Computed values

1. MoWSe2Te2 in P-6m2, No. 187: optB88-vdW volume per atom 24.2 A^3/atom
2. LaCa2CP in P4mm, No. 99, -1.5% equibiaxial strain in (001): PET-OMAD-S (machine-learned potential) volume per atom 24.3 A^3/atom
3. TiSi2O6 in C222, No. 21: DFT (LDA) volume per atom 15.2 A^3/atom
4. Ga4P2AsSb in R3m, No. 160: PBEsol+D3 volume per atom 22.8 A^3/atom
5. magnesium chromate in Cmcm, No. 63, ε_[001] = -1%, uniaxial: PET-OMAD-S (machine-learned potential) volume per atom 12.0 A^3/atom [expt.: unstrained MgCrO4 (Cmcm): volume = 11.78 Å³/atom (diffraction)]
6. RuCu in Cmmm: DFT-PBEsol volume per atom 12.8 A^3/atom
7. Ni3Pd in Fm-3m, No. 225: MEAM (force field) volume per atom 12.1 A^3/atom
8. Fe2CoNi in Pmmm, -1% biaxial strain in the (001) plane: DFT (LDA) volume per atom 9.9 A^3/atom
9. TaVO5 in P2/m: PET-MAD-S 1.6 (machine-learned potential) volume per atom 12.3 A^3/atom [expt.: TaVO5 (Pnma): volume = 16.19 Å³/atom (diffraction)]
10. SiH in P-3m1, No. 164: DFT (LDA) volume per atom 14.8 A^3/atom [expt.: volume = 17.15 Å³/atom (diffraction)]
11. Nb4TaCN4 in Amm2, No. 38, at 4 GPa: rev-vdW-DF2 volume per atom 10.9 A^3/atom
12. NiPt3GeSi3 in Pm, No. 6, +0.8% equibiaxial strain in (001): DFT-PBE volume per atom 15.1 A^3/atom
13. Sn2AsBr in Pmn2_1, No. 31, +2% equibiaxial strain in (010): rev-vdW-DF2 volume per atom 30.1 A^3/atom
14. CuPt-ordered In2PAs: revTPSS volume per atom 27.2 A^3/atom
15. MoWN2 in P3m1, No. 156, ε_[0001] = +1.5%, uniaxial: DFT (r2SCAN) volume per atom 11.7 A^3/atom
16. TiZrSi2 in Pmn2_1, No. 31, ε_[010] = -4.5%, uniaxial: DFT-PBEsol volume per atom 15.6 A^3/atom